1. TlNa2KBrCl3 (#6), biaxially strained by -3% in the (001) plane: DFT-PBEsol cell volume per atom 27 Å³ per atom
2. SnRuCo2 (#225): DFT-PBEsol E_form 0.2 eV atom⁻¹
3. Pd2SrGeP (#107): PET-OMAD-S (machine-learned potential) c44 53.53 GPa, Poisson's ratio (Hill) 0.298, longitudinal wave speed c_L in a polycrystal 4.610 km s⁻¹, shear sound speed (polycrystalline) 2.473 km s⁻¹, Debye temperature from elastic wave velocities 312.5 K
4. Mg4PbSeTe4 (#139), at p = 4 GPa: hybrid DFT (HSE06) calculated lowest direct band-gap energy E_dir 1.377 eV
5. CuScMg2 (#99): DFT-PBEsol (remark: doubtful) average electron speed at the Fermi level 5.327 10⁵ m/s
6. zinc blende HgS, under uniaxial strain of -0.5% in the [001] direction: PET-MAD-S 1.6+D3(BJ) (machine-learned potential) minimum optical phonon frequency ω_min at the Γ point (imaginary modes negative) 156.3 cm⁻¹
7. MgBa2TeO6 (#225): DFT-PBEsol CBM effective mass 0.34 m0
8. Hg2CdZnSeTe3 (#25): hybrid DFT (HSE06) calculated electronic band gap 0.6 eV
9. InSb3STe5 (Cm): optB88-vdW (remark: doubtful: it includes the strain energy of another functional's geometry) E_form -0.2 eV atom⁻¹
10. wurtzite BeO, under uniaxial strain of -1% in the [1-100] direction: DFT (r2SCAN) minimum optical phonon frequency ω_min at the Γ point (imaginary modes negative) 337.5 cm⁻¹, average high-frequency dielectric constant 2.947, n_avg (long-wavelength limit, mean over directions) 1.717 [expt.: unstrained BeO (P63mc): electronic permittivity = 2.93 (infrared Lorentz oscillator parameter), refractive index = 1.716 (powder, fired at 1300 C)]
11. ErZnAsO (R-3m): DFT-PBEsol E_form -1.8 eV atom⁻¹
12. 4H-ZnS, biaxially strained by +3.6% in the (0001) plane: mBEEF calculated electronic band gap 2.8 eV [expt.: unstrained ZnS (4H, P63mc): band gap = 3.85 eV]
13. Ga2Br4ICl (#8): r2SCAN+D3(BJ) (remark: without LO-TO splitting) highest optical phonon frequency at Γ 259 cm⁻¹
14. Mo2TeSe3 (#12): r2SCAN+D3(BJ) mass density 7.058 g/cm^3, average distance from each atom to its closest neighbor 2.557 angstrom, a-axis length 27.38 angstrom, unit-cell edge length b 3.359 angstrom, unit cell dimension c 5.808 angstrom, cell angle beta (conventional cell) 101.4 degrees
15. AlInPt2Ag4 (#187): hybrid DFT (HSE06) minimum optical phonon frequency ω_min at the Γ point (imaginary modes negative) 23.82 cm⁻¹
16. BiNbO4 (I41/amd): DFT-PBEsol low-frequency dielectric constant 88 [expt.: BiNbO4 (phase not stated): static permittivity = 41.5 (ceramic, at 4.8 GHz)]
17. HInO2 (#160): hybrid DFT (HSE06) calculated electronic band gap 3.9 eV [expt.: HInO2 (Pmn21): optical gap = 3.7 eV (at an unstated temperature, by diffuse reflectance, on a powder)]
18. HfScO (#129): vdW-DF3-opt2 cell volume per atom 15 Å³ per atom
19. Al3Ag (#47): MS2 (remark: doubtful) average electron speed at the Fermi level 11.68 10⁵ m/s
20. La2Al (#15): SevenNet-l3i5 (machine-learned potential) (remark: doubtful: it relaxed to a cell whose proportions differ from the given one's by over 8%) Hill-averaged shear modulus G_H 10.06 GPa, Young's modulus (Voigt–Reuss–Hill average) 27.97 GPa, Poisson's ratio (Hill) 0.391, longitudinal wave speed c_L in a polycrystal 3.127 km s⁻¹, shear sound speed (polycrystalline) 1.323 km s⁻¹, Debye temperature from elastic wave velocities 144.3 K
21. ZrCuIn5 (P4/mmm): PET-MAD-S 1.6 (machine-learned potential) E_form -0.2 eV atom⁻¹
22. AlMgPSe (#160): DFT-PBEsol E_form -0.8 eV atom⁻¹
23. Al5N2As2Sb (#160): DFT-PBEsol minimum optical phonon frequency ω_min at the Γ point (imaginary modes negative) 32.93 cm⁻¹
24. VHfMoC3 (P-3m1): PET-OMAD-S (machine-learned potential) minimum optical phonon frequency ω_min at the Γ point (imaginary modes negative) 78.67 cm⁻¹
25. SrHfF6 (R-3m): hybrid DFT (HSE06) CBM effective mass 0.65 m0
26. TiZrNb2Si2 (I4mm): DFT (r2SCAN) mass density 6.089 g/cm^3, average distance from each atom to its closest neighbor 2.688 angstrom, a-axis length 3.785 angstrom, unit cell dimension c 14.51 angstrom, average Nb-site bond length (8 nearest neighbors) 2.710 angstrom
27. HfAg2P2 (#164): PET-MAD-S 1.6 (machine-learned potential) (remark: without LO-TO splitting) highest optical phonon frequency at Γ 304 cm⁻¹
28. ZnRb2O2 (#139): DD-r2SCANH calculated lowest direct band-gap energy E_dir 5.013 eV
29. Au5Cr (#65), (001) plane strained biaxially by -2.25%, remaining dimensions unchanged: hybrid DFT (HSE06) calculated electronic band gap 0.0 eV
30. YOBr (#166), constrained to the YOCl lattice: r2SCAN+D3(BJ)-ATM calculated electronic band gap 4.1 eV
31. In5PAs2Sb2 (#12): PET-MAD-S 1.6 (machine-learned potential) (remark: without LO-TO splitting) highest optical phonon frequency at Γ 219 cm⁻¹
32. GaHf2O (#160): DFT-PBEsol E_form -1.4 eV atom⁻¹